Computed values

Calculations on Ta3N5 [Cmcm] with HSE06@PBE yield a theoretical minimum direct band gap of 2.636 eV. Calculations on BiSbSTe₂ [R3m, #160] with HSE06@PBE yield a theoretical minimum direct band gap of 0.152 eV. Calculations on the (10-10) surface of SnGe [P63mc] (11.2 Å film, hydrogen-capped) with PBE+D3 yield a theoretical minimum direct band gap of 0.232 eV. Calculations on PbSiC₂ [P6₃mc, #186] with HSE06@PBE yield a theoretical minimum direct band gap of 1.365 eV. Calculations on the (010) surface of InAl3As4 [Cm] (8.2 Å film) with PBE yield a theoretical minimum direct band gap of 1.508 eV. When GaTe0.5Se0.5 (alloy, monoclinic, C2/m) is measured, the band gap is 1.8 eV (nanostructure, photoluminescence). With vdW-DF-cx, we obtain for a two-dimensional (2D) nanosheet of ordered GaTe₀.₅Se₀.₅ [P3̄m1, #164] (3-layer) a theoretical minimum direct band gap of 0.910 eV. In experiments on bulk CdS (P63mc), the band gap is 2.4 eV (bulk). With HSE06@PBE, we obtain for the (10-10) surface of wurtzite CdS [P63mc] (10.7 Å film) a theoretical minimum direct band gap of 2.371 eV. With PBEsol, we obtain for GaAlAsSb (112̄0) [P3m1, #156] (4.2 Å thick film) a theoretical minimum direct band gap of 1.577 eV. With LDA, we obtain for InAlO₃ [C2/m, #12] a theoretical minimum direct band gap of 2.244 eV. With PBE, we obtain for the (001) surface of HfZrO4 [P21] (15.7 Å film) a theoretical minimum direct band gap of 2.378 eV. Measurements on bulk CdCl2 (R-3m) find a band gap of 6.4 eV (single crystal, near-normal-incidence reflectance). With PBE, we obtain for a two-dimensional (2D) nanosheet of CdCl₂ [R3̄m, #166] (3-layer) a theoretical minimum direct band gap of 3.651 eV. With HSE06, we obtain for Pb₆S₅Se [C2/m, #12] a theoretical minimum direct band gap of 0.969 eV. With PW91, we obtain for MgHf₂O₅ (001) [Cmcm, #63] (10.5 Å thick film) a theoretical minimum direct band gap of 3.783 eV. Calculations on a sheet of WMoSTe3 [Pmc21] (2 layers) with PBE0@PBE yield a theoretical minimum direct band gap of 1.928 eV. Calculations on Al₂CO [P6̄m2, #187] with optB88-vdW yield a theoretical minimum direct band gap of 1.860 eV. In experiments on ZrO2 (tetragonal, P42/nmc), the smallest direct gap is 5.87 eV (film, nanostructure, 5 nm layers in Al2O3 nanolaminate, Al2O3 absorption subtracted, optical transmission and reflection). Calculations on the (101) surface of ZrO2 [P42/nmc] (11.8 Å film) with HSE06 yield a theoretical minimum direct band gap of 5.411 eV. With HSEsol, we obtain for ordered Sc₀.₇₅Al₀.₂₅N [C2/m, #12] a theoretical minimum direct band gap of 2.386 eV. Calculations on a sheet of W3S5Te [Cm] (2 layers) with PBE+D3(BJ) yield a theoretical minimum direct band gap of 1.149 eV. When bulk PbSe (rocksalt, Fm-3m) is measured, the smallest direct gap is 0.29 eV (300 K). With HSE06, we obtain for B1 PbSe (001) (15.6 Å thick film) a theoretical minimum direct band gap of 1.249 eV. With PBE, we obtain for ordered Si₀.₅Ge₀.₅ (112̄0) [P6̄m2, #187] (5.9-Å-thick slab passivated with hydrogen) a theoretical minimum direct band gap of 2.538 eV. With HSE06@PBE, we obtain for a sheet of Hf2ZrSe6 [P-31m] (3 layers) a theoretical minimum direct band gap of 2.038 eV. With HSE06, we obtain for Al2CTe [R3m] a theoretical minimum direct band gap of 1.101 eV. Calculations on Sc₅AlN₆ (101̄0) [P31m, #157] (5.4 Å thick film) with PBE yield a theoretical minimum direct band gap of 0.928 eV. Calculations on AlTaO₄ [I4̄m2, #119] with HSE06@PBE yield a theoretical minimum direct band gap of 4.431 eV. Calculations on a two-dimensional (2D) nanosheet of HfSSe [P2/m, #10] (1-layer) with HSE06@PBE yield a theoretical minimum direct band gap of 1.509 eV. Calculations on Y₂CoAgSb₂ (112̄0) [R3m, #160] (4.6 Å thick film) with WC yield a theoretical minimum direct band gap of 0.309 eV. Experimentally, WSSe (alloy, P63/mmc) has an optical gap of 1.77 eV (1 layer, micro-photoluminescence peak). Calculations on a sheet of 2H-WSSe [P63mc] (2 layers) with vdW-DF-cx yield a theoretical minimum direct band gap of 1.265 eV. As measured, bulk LiNbO3 (R3c) has a smallest direct gap of 4.12 eV (optical absorption). With HSE06@PBE, we obtain for ilmenite LiNbO₃ (101̄1) (8.7 Å thick film) a theoretical minimum direct band gap of 5.601 eV. With PW91, we obtain for AlScGaN₃ (110) [I4mm, #107] (4.3 Å thick film) a theoretical minimum direct band gap of 1.282 eV. Calculations on a sheet of InGaS2 [R3m] (1 layer) with HSE06@PBE yield a theoretical minimum direct band gap of 2.958 eV. In the lab, bulk NaF (Fm-3m) shows a band gap of 11.5 eV (approximate value). Calculations on the (110) surface of rock-salt NaF [Fm-3m] (11.3 Å film) with WC yield a theoretical minimum direct band gap of 5.140 eV. With HSE06@PBE, we obtain for the (010) surface of B4N3P [Cm] (6.8 Å film) a theoretical minimum direct band gap of 2.938 eV.